r2SCAN predicts that Ba3Au4Cu2 [C2/m, monoclinic] has an atomic volume of 27.2 Å3/atom.
TASK gives Pb2HfZrO6 [R-3] a strong-absorption onset (α = 10 μm⁻¹) of 4.615 eV, a reflectivity at 589 nm of 15.05 %, a RI at 589 nm of 2.268, an Im(ñ) at 589 nm of 0.000, a RI at 193 nm of 2.890 and an Im(ñ) at 193 nm of 1.430.
HSE06 gives the ordered Sc0.5Ga0.5N(10-10) surface [R-3m, rhombohedral] (4.5 Å thick) a surface energy σ of 2.36 J/m^2.
HSE06 predicts that BaInTaO5 [C2/c, monoclinic] has a unit-cell edge length a of 7.298 Å, a b of 9.778 Å and a unit-cell edge length c of 7.736 Å.
HSE06 predicts that a slab cut parallel to the (001) plane of manganese dioxide (roughly 10 angstroms thick) (remark: not the ground state) has a net magnetization of 1.00 μB per atom.
r2SCAN gives a Mn_Fe^{0} center in Mn2FeAl [F-43m, cubic] (cell size N_atoms = 32) a density of states within about 0.4 eV of the Fermi energy of 0.806 states/eV per atom and a degree of spin polarisation around EF of -50.10 %.
HSE06 gives the Sc2AsTe(10-10) surface [R-3m, rhombohedral] (11.3 Å thick) a theoretical electronic band gap of 0.00 eV.
r2SCAN predicts that the Y2Pt4InAl(10-10) surface [P-3m1, trigonal] (3.8 Å thick) has a surface energy σ of 1.84 J/m^2.
In experiments on LaNbO4 (monoclinic fergusonite, C2/c), the band gap is 4.35 eV (powder, UV-vis diffuse reflectance). LDA gives lanthanum niobate [P21, monoclinic] a theoretical widest gap in the density of states around EF of 3.037 eV and a theoretical energy of the lowest unoccupied state relative to the highest occupied state of 3.037 eV.
PET-OMat-S+D3(BJ) (machine-learned potential) gives Ag3Ga2AlSeS5 [P1, triclinic] a vt (polycrystal) of 1.918 km s⁻¹ and a ΘD (elastic) of 231.4 K.
LDA gives a neutral Mg vacancy (next to 4 Ga and 8 Mg) in Mg5In2Ga [C2/m] (32-atom cell, from the pure elements) (remark: doubtful: it includes the strain energy of another functional's geometry) an E_f of 0.51 eV.
LDA predicts that KICl2 [P63/mmc] (remark: without LO-TO splitting) has a maximum zone-center phonon frequency (no LO-TO splitting) of 299 cm^-1.